ordered PuAs0.75P0.25 in Pm-3m, cubic | r2SCAN (remark: doubtful: the cells may be in different spin or electronic states, so their differences needn't come from the stated change) | magnetization M: 2.50 μB/atom
orthorhombic AgCNS in Pnnm, +2% uniaxial strain along [001] | r2SCAN | longest C bond length in the first coordination shell: 1.172 Å | mean lateral strain ε_lat: -0.541 %
Cr3GaC2 in P63/mmc | r2SCAN | magnetization M: 0.75 μB/atom
ordered Sc0.6In0.2Al0.2N in R3m, rhombohedral | MS2 | electron effective mass: 0.48 m₀
AgCrPt2 in P4/mmm, tetragonal | PBEsol | formation enthalpy: -0.19 eV/atom
helium (He) in Fm-3m, cubic | HSE06+D3 | calculated E_gap: 20.46 eV
Cd2Fe3In in P4/mmm, tetragonal | HSE06 | near-Fermi-level density of states (DOS, window half-width ≈ 0.2 eV): 0.244 states/eV per atom | spin polarization P close to the Fermi level: -13.40 % | maximum local spin moment: 3.238 μB
Pd2PtZn6 in C2/m, monoclinic | LDA (VWN) | near-Fermi-level density of states (DOS, window half-width ≈ 0.2 eV): 0.254 states/eV per atom
Cu3Fe2Ge in P63/mmc, hexagonal | SevenNet-0 (machine-learned potential) | lowest ω_opt(Γ) (< 0 if imaginary): -69.58 cm^-1
GeLiNO in Pmmn, orthorhombic | r2SCAN | V/N: 8.7 Å3/atom
Al4AsN2Sb in Pmm2, orthorhombic, +2% biaxial strain in the (100) plane | PBEsol | near-Fermi-level density of states (DOS, window half-width ≈ 0.2 eV): 0.233 states/eV per atom
ordered PbS0.2Se0.2Te0.6 in R3m, rhombohedral | r2SCAN | calculated minimum direct band gap: 1.296 eV
ordered SnTaTe0.25Se0.75 in I4mm, tetragonal, +2% biaxial strain in the (001) plane | r2SCAN+D3(BJ) (remark: doubtful) | E_strained − E_unstrained: 9.653 meV atom⁻¹
Ag7Cu in Fm-3m, cubic, -1% biaxial strain in the (100) plane | PBEsol | near-Fermi-level density of states (DOS, window half-width ≈ 0.2 eV): 0.272 states/eV per atom | E_strained − E_unstrained: 2.224 meV atom⁻¹ | mean in-plane stress σ_∥ (positive = tensile): -2.123 GPa
Au4Zr in I4/m, tetragonal | PBEsol | calculated E_gap: 0.00 eV
HgPb5Se6 in C2/m, monoclinic | PET-OMAD-S (machine-learned potential) | formation enthalpy: -0.45 eV/atom
Fe4RhTi5 in P4/mmm, tetragonal | PBEsol | magnetization M: 0.03 μB/atom
ordered Ag2Cd0.5Hg0.5Br4 in Amm2, orthorhombic | ωB97X | energy at which optical absorption first reaches 10 per micrometre: 7.068 eV | reflectance (589 nm): 6.321 % | index of refraction n for 589 nm light: 1.672 | k (589 nm): 0.000 | index of refraction n for 193 nm light: 1.894 | k (193 nm): 0.000
Ag3Fr4NaS4 in C2/m, monoclinic, at 4 GPa | PBEsol | electron effective mass: 0.33 m₀
CoNi4Ru3 in Cmm2 | r2SCAN | near-Fermi-level density of states (DOS, window half-width ≈ 0.2 eV): 1.153 states/eV per atom | spin polarization P close to the Fermi level: -1.51 % | maximum local spin moment: 1.849 μB
BeHg3S4 in I-42m, tetragonal | PET-OMat-S (machine-learned potential) | Hill-averaged shear modulus G_H: 24.09 GPa | VRH-averaged elastic modulus E: 63.50 GPa | c11: 78.55 GPa | c12: 47.48 GPa | c13: 48.59 GPa | c33: 77.08 GPa
h-Al2Ti, +2.25% biaxial strain in the (100) plane | r2SCAN | V/N: 16.2 Å3/atom [experimental value: unstrained Al2Ti (Cmmm): volume 16.09 Å³/atom (diffraction)]
Ir2LaSn2 in I4/mmm, tetragonal | PBEsol | V/N: 21.6 Å3/atom
Pt2Te3 in R-3m, rhombohedral | vdW-DF | calculated E_gap: 0.00 eV